## Zr3O [P6322]
r2SCAN results
volume: 18 Å³/atom
observed: Zr3O (R-3c): volume = 17.83 Å³/atom (diffraction)

## Nb6C [P-31m]
HSE06 results
density of states within about 0.2 eV of the Fermi level: 0.681 states/eV per atom

## trigonal manganese ditelluride [P-3m1, #164]
LDA (VWN) results
remark: doubtful: it includes the strain energy of another functional's geometry
energy relative to the R-3m structure: -6.41 meV/atom

## Ta4Mo [R-3m]
PBEsol results
density of states within about 0.2 eV of the Fermi level: 1.053 states/eV per atom
shear modulus (Hill average): 72.56 GPa
Young's modulus (Hill average): 196.2 GPa
elastic constant C11: 310.1 GPa
elastic constant C12: 181.8 GPa
elastic constant C13: 167.7 GPa